Simulation summary

B4NP2As (Cm) / DFT (PBEsol) / wavenumber of the lowest-lying optical phonon at the Brillouin zone centre (negative if imaginary) 174.3 cm-1
Si2TiS3Se3 (P3m1) / rVV10 / elastic constant C33 39.74 GPa / elastic constant C44 10.11 GPa / polycrystalline Poisson's ratio ν (Hill average) 0.251
Pb3Sn2SeTe4 (I4mm), under an applied pressure of 1.5 GPa / PET-OMat-S (machine-learned potential) / volume 32 Å³ per atom
PNS (I2_12_12_1) / r2SCAN meta-GGA / ρ 2.468 g/cc / average nearest-neighbor distance ⟨dNN⟩ 1.761 angstrom / cell length a 4.792 angstrom / unit-cell parameter b 5.446 angstrom / unit cell dimension c 7.944 angstrom / mean bond length between the S site and its 2 nearest neighbours 2.097 angstrom
LaInF6 (Fm-3m), +1% biaxial strain in the (001) plane / r2SCAN meta-GGA (remark: without LO-TO splitting) / highest phonon wavenumber at q = 0 (without LO–TO splitting) 574 cm-1
L12 CrNi3 (Pm-3m) / HSE06 hybrid DFT / maximum spin magnetic moment on a single atom 3.244 Bohr magnetons
Ta-Ti-W compound TaTi2W3 (Amm2) / DFT (PBEsol) / DOS within ~0.2 eV of EF 1.240 states/eV per atom / arithmetic mean of the Voigt and Reuss shear moduli 69.52 GPa / isotropic Young's modulus in the Voigt–Reuss–Hill (VRH) scheme 188.6 GPa / directionally averaged resistivity–mean free path product 6.308 10⁻¹⁶ Ω m² / polycrystalline Poisson's ratio ν (Hill average) 0.356 / polycrystalline P-wave velocity 4.661 km s⁻¹
W-Ir compound WIr5 (Cmmm) / HSE06 hybrid DFT / calculated energy band gap 0.0 eV
Zr-Au-Ga compound ZrAuGa (F-43m) / DFT-LDA / formation energy from the elements -0.6 eV per atom
La2NSeF (C2/m) / r2SCAN+SOC / calculated energy band gap 2.4 eV
Co-Ga-Sn compound CoGaSn (F-43m) / PBEsol+DMFT / max. long-lived d moment (PM state) 0.148 Bohr magnetons / maximum instantaneous local moment of a d shell 1.340 Bohr magnetons / m*/m_band 1.292
L21 MnCo2Al / WC / net magnetic moment μ 1.0 μ_B/atom [lab value: saturation moment per atom = 0.99 μB (polycrystal, 5 K, SQUID magnetometry)]
Ta-Mo compound TaMo3 (P2/m) / r2SCAN meta-GGA / cell length a 2.779 angstrom / unit-cell parameter b 4.485 angstrom / unit cell dimension c 5.266 angstrom / ρ 12.05 g/cc / average nearest-neighbor distance ⟨dNN⟩ 2.743 angstrom / ∠(a, c) of the conventional cell 100.2 deg
SrNi2As2 (strontium nickel arsenide) (I4/mmm) / HSE06 hybrid DFT (remark: doubtful: it relaxed to a cell whose proportions differ from the given one's by over 8%) / DOS within ~0.2 eV of EF 0.359 states/eV per atom
SrCuCl4 (strontium copper chloride) (I4/mcm) / TM (remark: not the ground state) / maximum spin magnetic moment on a single atom 0.537 Bohr magnetons
Ba2N (barium nitride) (P4/nmm) / r2SCAN+SOC (remark: doubtful) / DOS within ~0.2 eV of EF 0.519 states/eV per atom
SnZn3SSe3 (P3m1) / DFT (PBEsol) / formation energy from the elements -0.5 eV per atom
CdGaAsS (R3m) / DFT-LDA / wavenumber of the lowest-lying optical phonon at the Brillouin zone centre (negative if imaginary) 48.41 cm-1
Co5Al4Ge (cobalt aluminum germanide) (P4/mmm), under uniaxial strain of +1% in the [001] direction, other dimensions fixed / r2SCAN+rVV10 / net magnetic moment μ 0.2 μ_B/atom
ZrTi2O (zirconium titanium oxide) (Cmmm) / HSE06 hybrid DFT / volume 15 Å³ per atom
TiSnO4 (I-4m2) / MS-PBEl / calculated lowest direct band-gap energy E_dir 3.052 eV
Sc-Zr-Ru-Au compound ScZrRuAu (P4mm), with the lattice vectors of ScZrRuRh / HSE12 / DOS within ~0.2 eV of EF 0.412 states/eV per atom
TlNbOBr4 (C2), under +5.4% shear between [010] and [100] / r2SCAN+rVV10 / average nearest-neighbor distance ⟨dNN⟩ 2.437 angstrom / shortest Nb–neighbor distance in the first coordination shell 1.766 angstrom / longest Nb–neighbour distance in the first coordination sphere 1.766 angstrom
InGa2Al2N5 (indium gallium aluminum nitride) (Cm) / HSE06 hybrid DFT / calculated lowest direct band-gap energy E_dir 2.839 eV